Computed values

| Crystal | Space group | Case | measured | Functional | Remark | Result |
|---|---|---|---|---|---|---|
| CoFeMn₂ | Immm | ε_biax = +0.8% in the (001) plane | - | PBEsol | - | mean atomic volume 11 Å³ per atom |
| MgGeSi₂N₄ | I4̄ | - | - | PET-OMat-S (machine-learned potential) | - | stiffness matrix element C11 255.8 GPa; stiffness matrix element C12 101.7 GPa; stiffness matrix element C13 135.1 GPa; stiffness matrix element C33 149.9 GPa; stiffness matrix element C44 -373.8 GPa |
| GaInScN₃ | C2/m | - | - | r2SCAN+rVV10+SOC | doubtful: it includes the strain energy of another functional's geometry | heat of formation -0.8 eV/atom |
| antiperovskite InTi₃N | - | - | - | r2SCAN | - | calculated VBM–CBM gap 0.0 eV |
| NbTaHfC₃ | P3m1 | uniaxial strain ε = -3% along [0001] | - | MACE-MPA-0 (machine-learned potential) | - | strain energy 16.03 meV atom⁻¹; σ (uniaxial, tension positive) -14.60 GPa |
| Co₂As | P4/nmm | - | Co2As (P-62m): volume = 12.40 Å³/atom (diffraction) | r2SCAN | - | mean atomic volume 12 Å³ per atom |
| Ru₂WTi | P4/mmm | - | - | PBEsol | - | wavenumber of the lowest-lying optical phonon at the Brillouin zone centre (negative if imaginary) 130.0 cm^-1 |
| Ga₂Ni₃Sb₂ | C2/m | uniaxial strain ε = -1.5% along [100] | - | PBE | - | D(E) averaged from about 0.2 eV below to about 0.2 eV above EF 0.471 states/eV per atom; strain energy 1.588 meV atom⁻¹; σ (uniaxial, tension positive) -1.820 GPa |
| beta-Co | - | - | Co (cubic close-packed (fcc), nanocrystalline, Fm-3m): ordered moment = 1.8 μB (film, 21.6 nm, for Co, 300 K, SQUID magnetometry) | PBE | - | D(E) averaged from about 0.2 eV below to about 0.2 eV above EF 1.087 states/eV per atom; mean Fermi velocity ⟨vF⟩ 3.897 10⁵ m/s; maximum local spin moment 1.663 μB |
| ordered W₀.₅Mo₀.₅ | Cmme | ε_biax = -0.8% in the (001) plane | - | PBE | - | D(E) averaged from about 0.2 eV below to about 0.2 eV above EF 0.548 states/eV per atom |
| Fe₄DyLu | F4̄3m | - | - | PBE | - | calculated VBM–CBM gap 0.0 eV |
| Sn3P4 | P63/m | - | - | PBEsol | - | heat of formation 0.3 eV/atom |
| MnCdSeTe | Cm | uniaxial strain ε = +0.75% along [100] | - | r2SCAN | - | maximum local spin moment 4.170 μB |
| PtHfSe₄ | P2/m | - | - | PBE+D3(BJ) | - | bulk modulus B0 39 GPa |
| ZrGe2SiO8 | P2/m | - | - | HSE06 | - | calculated VBM–CBM gap 2.9 eV |
| fcc Au | - | - | bulk modulus = 180 GPa (fcc) | RPBE | - | bulk modulus B0 119 GPa |